| compound | space group | theory | volume per atom [A^3/atom] | experiment |
|---|---|---|---|---|
| Cu2Al3 | P-3m1 | r2SCAN | 14.5 | - |
| NaCdVO4 | Cmcm, no. 63 | r2SCAN | 13.4 | volume 13.19 Å³/atom (diffraction) |
| Ba2HfTiO6 | P4mm, no. 99 | r2SCAN | 13.8 | - |
| BaLa2PtO5 | P4/mbm | r2SCAN | 15.8 | volume 15.73 Å³/atom (diffraction) |